C6H6Br2O3 (C2/c): calculated and measured properties

Volume: calculated: r2SCAN+rVV10 11.96 Å³/atom | lab: 12.82 Å³/atom (293 K, diffraction)